Simulation summary

When SeTeZn2 (space group P3m1, #156) ([0001] axis strained uniaxially by -3.6%) is calculated with HSE06@PBE, the computed band-gap energy is 1.5 eV. Experiment gives unstrained ZnSe0.5Te0.5 (alloy, F-43m) a band gap of 2.3 eV.

When MnFe5Se6 (space group P-3m1) is calculated with MACE-MPA-0 (machine-learned potential), the average volume per atom is 16 Å3/atom.

When Cd2SrIrO6 (space group Fm-3m) is calculated with MACE-MPA-0 (machine-learned potential), the average volume per atom is 16 Å3/atom.

We ran PET-OMAD-S (machine-learned potential) on Al2GaNP2 (space group I-4m2, #119) and found that its heat of formation is -0.6 eV atom⁻¹.

We ran Stillinger-Weber (force field) on Hg4SeTe3 (space group P-43m, #215) and found that its average volume per atom is 32 Å3/atom.

When antifluorite Mg2Ge (space group Fm-3m) is calculated with vdW-DF-cx, the GH is 43.60 GPa, the Hill Young's modulus EH is 102.4 GPa, the stiffness matrix element C11 is 112.8 GPa, the stiffness matrix element C12 is 22.08 GPa and the stiffness matrix element C44 is 42.47 GPa. When Mg2Ge (Fm-3m) is measured, the shear modulus is 46.9 GPa (single crystal, isotropic average of measured single-crystal elastic constants), the C11 is 117.9 GPa (sound velocities), the C12 is 23 GPa and the C44 is 46.5 GPa (sound velocities).

When As3CaLi3Mn (space group R-3, #148) is calculated with PBEsol, the net spin moment is 0.0 μ_B/atom.

We ran GFN1-xTB (tight binding) on zinc blende copper monochloride (uniaxially strained by +4.5% along [110], zero transverse strain) and found that its computed band-gap energy is 1.7 eV. As measured, unstrained CuCl (F-43m) has a band gap of 3.4 eV (0 K).

We ran PET-OMat-S (machine-learned potential) on Cr2N2NbW (space group P4/nmm, #129) (ordering with P4/nmm symmetry, 0% of pairs unlike) and found that its average volume per atom is 11 Å3/atom.

We ran SevenNet-0 (machine-learned potential) on Ag4Cl3F (space group P4/mmm, #123) and found that its average volume per atom is 21 Å3/atom.

We ran rev-vdW-DF2 on WIrAl3 (space group I4mm) and found that its DOS within ~0.2 eV of EF is 0.708 states/eV per atom.

We ran PET-OMat-S (machine-learned potential) on FeMnW2 (space group P4/mmm, #123) and found that its average volume per atom is 14 Å3/atom.

When LiLaTi2O6 (space group Pmm2) is calculated with PBE+U, the computed min. direct gap is 2.472 eV.

We ran PBE0 on cubic SrTiO3 (space group Pm-3m) (-0.75% biaxial strain in the (111) plane) and found that its computed band-gap energy is 4.1 eV. As measured, unstrained SrTiO3 (perovskite, Pm-3m) has a band gap of 3.3 eV.

We ran r²SCAN+D4 on Bi2Sb4SeTe8 (space group Cm, #8) (ε_biax = +4.5% in the (100) plane) and found that its computed min. direct gap is 0.408 eV.

When LuNaO6Ti2 (space group Amm2, #38) (at p = 5 GPa) is calculated with WC, the hole conductivity effective mass (directional harmonic mean) is 1.367 m0.

When HfNbO8Ti2 (space group P-4m2, #115) is calculated with PBE, the unit-cell edge length a is 3.493 Å, the c is 10.44 Å, the crystal density is 6.454 g/cm3 and the mean nearest-neighbour distance is 1.972 Å.

When ZrTaSiGe (space group Pmm2) (+1% biaxial strain in the (010) plane, other dimensions held) is calculated with PBEsol, the DOS within ~0.2 eV of EF is 0.444 states/eV per atom, the strain-induced change in total energy is 3.029 meV per atom and the ⟨σ∥⟩ (tension positive) is 2.950 GPa.

We ran SevenNet-0 (machine-learned potential) on Al2LaLu5O12 (space group Cm, #8) and found that its GH is 59.68 GPa, its Hill Young's modulus EH is 156.7 GPa, its Poisson's ratio (Hill) is 0.313, its longitudinal sound speed in the polycrystalline material is 5.199 km/s, its aggregate shear-wave velocity VS is 2.715 km/s and its θD^el is 385.4 K.

When C4GeSi4Sn (space group Imm2, #44) (ε_biax = +1.5% in the (001) plane) is calculated with PBEsol, the average volume per atom is 13 Å3/atom.

When Hf4N3 (space group I4/mmm) is calculated with SevenNet-0 (machine-learned potential), the average volume per atom is 13 Å3/atom.

We ran HSE06 on neodymium monosulfide (NdS) (space group Fm-3m, #225) ([001] axis strained uniaxially by -1.2%) and found that its net spin moment is 1.6 μ_B/atom.

When BiNa3Se4 (space group I-43m, #217) is calculated with PET-OMAD-S (machine-learned potential), the bulk modulus B0 is 23 GPa.

When elemental tantalum (Ta) (space group Im-3m, #229) is calculated with rSCAN, the bulk modulus B0 is 203 GPa. In the lab, Ta (Im-3m) shows a bulk modulus of 200 GPa.